DFT results

With optB86b-vdW, we obtain for AlBNP (space group P6̄m2, #187) a volume per atom of 15.5 Å^3/atom.

With r2SCAN, we obtain for NbN (niobium(III) nitride) (space group P6₃mc, #186) a longitudinal acoustic velocity (polycrystalline average) of 6.761 km s⁻¹, a transverse wave speed cT in a polycrystalline solid of 2.791 km s⁻¹ and a θD^el of 398.6 K. Experimentally, NbN (hexagonal epsilon-NbN, P63/mmc) has a longitudinal speed of sound of 8.77 km/s (ceramic, 300 K, ultrasonic interferometry) and a transverse speed of sound of 4.91 km/s (ceramic, 300 K, ultrasonic interferometry). Experimentally, NbN (phase not stated) has a Debye temperature of 309 K.

Calculations on alpha-gallium sesquioxide (space group R3̄c, #167) (+0.75% axial strain in the [11̄00] direction) with LDA yield an E(ε) − E(0) of 0.481 meV/atom and a tension-positive uniaxial stress of 2.124 GPa.

Calculations on CoTi (space group Pm3̄m, #221) (under 12 GPa pressure) with r2SCAN yield a theoretical bandgap of 0.00 eV. As measured, CoTi (Pm-3m) at ambient pressure has a band gap of 0 eV (a metal, no gap).

With PET-OMat-S (machine-learned potential), we obtain for Ni₂Pt₂GeSi₃ (space group Pm, #6) a B0 of 157 GPa.

Calculations on ZrTi3Si2Ge2 (space group Pm) with r2SCAN yield a lattice parameter along the a axis of 5.144 Å, a unit-cell edge length b of 3.679 Å, a c-axis lattice parameter of 7.278 Å, a density ρ of 5.616 g/cm^3, a mean nearest-neighbour (NN) spacing of 2.549 Å and an angle β between the conventional lattice vectors a and c of 110.5 degrees.

With LDA, we obtain for Al2Te3 (space group P-3m1) a volume per atom of 26.2 Å^3/atom.

With PET-OMat-S (machine-learned potential), we obtain for Sc3In2N5 (space group Immm) (at 20 GPa) a volume per atom of 11.1 Å^3/atom.